{"formula": "SnPt6La2", "sg": "C2/m", "xc": "r2SCAN", "bare conduction-electron plasma energy E_p [eV]": 3.24, "smallest principal Drude plasma energy ħω_p [eV]": 2.97, "ħω of the lowest plasmon [eV]": 12.16, "quasi-static Q_LSPR (−ε_1/ε_2) at 633 nm": 0.09, "solar energy absorption of an opaque layer [%]": 44, "T_lum (film thickness 10 nm) [%]": 24}
{"formula": "ordered ZrGe0.5Si0.5", "sg": "P21/m", "xc": "r2SCAN", "imaginary dielectric function ε_2 (interband only) at 0.5 eV": 57, "imaginary dielectric function ε_2 (interband only) at 0.75 eV": 45, "imaginary dielectric function ε_2 (interband only) at 1 eV": 36, "imaginary dielectric function ε_2 (interband only) at 1.25 eV": 26, "imaginary dielectric function ε_2 (interband only) at 1.5 eV": 22, "imaginary dielectric function ε_2 (interband only) at 2 eV": 18}
{"formula": "Cr2Mn3Li5O10", "sg": "P-1", "xc": "r²SCAN+U", "hole mass along an axis tilted 21° from [101] [m_0]": 6.0, "hole mass along an axis tilted 13° from [110] [m_0]": 12, "hole mass along an axis tilted 10° from [1−1−1] [m_0]": 38}
{"formula": "Zn3RaFr2F12", "sg": "R-3m", "xc": "HSE06", "highest Zn on-site moment magnitude within atom-centered spheres [μB]": 0.21, "highest F on-site moment magnitude within atom-centered spheres [μB]": 0.15}
{"formula": "CrSr3N4", "sg": "Pbca", "xc": "r2SCAN", "mean Bader charge on strontium atoms [e]": 1.49, "mean Bader charge on chromium atoms [e]": 1.74, "mean Bader charge on nitrogen atoms [e]": -1.55}
{"formula": "beta-molybdenum monoboride", "sg": "Cmcm", "experiment": "MoB (I41/amd): volume = 10.23 Å³/atom (diffraction)", "xc": "r2SCAN", "volume [Å³/atom]": 10.3}
{"formula": "Pu2LiNaS4", "sg": "Cmcm", "xc": "r2SCAN", "total magnetic moment per atom [Bohr magnetons per atom]": 0.00}
{"formula": "Ag5PO4Te", "sg": "P4/nmm", "xc": "r2SCAN", "conduction-band effective mass parallel to the ab plane [m_0]": 0.35, "electron effective mass m_e* along the c direction [m_0]": 0.26}
{"formula": "Fe3MnBi4O12", "sg": "P1", "xc": "r²SCAN+U shifted to the HSE06 gap", "principal refractive index at 589 nm (51° from a)": 2.47, "refractive index at 589 nm for light polarized at 17° to b": 2.57, "refractive index at 589 nm at 5° to the c axis": 2.59}
{"formula": "Ga3Pb3SbSi2O14", "sg": "P321", "xc": "r2SCAN", "conduction-band density-of-states effective mass [m_0]": 0.53, "electron effective density of states (Nc) at 300 K [cm⁻³]": 9.6e+18, "E_CB2 − E_CB1 [eV]": 1.62, "hole effective mass [m_0]": 1.9, "valence band DOS mass [m_0]": 2.7, "effective density of states for holes at T = 300 K [cm⁻³]": 1.1e+20}
{"formula": "Al6RhSr", "sg": "P4/mmm", "xc": "r2SCAN", "mean Bader charge on strontium atoms [e]": 1.29, "mean Bader charge on rhodium atoms [e]": -3.82, "mean Bader charge on aluminum atoms [e]": 0.42}
{"formula": "SnRbGeTe3", "sg": "Cmcm", "xc": "r²SCAN+rVV10", "bare conduction-electron plasma energy E_p [eV]": 1.88, "smallest principal Drude plasma energy ħω_p [eV]": 0.50, "ħω of the lowest plasmon [eV]": 12.42, "solar energy absorption of an opaque layer [%]": 65, "T_lum (film thickness 10 nm) [%]": 43, "hyperbolic spectral bandwidth Δ(ħω) [eV]": 0.27}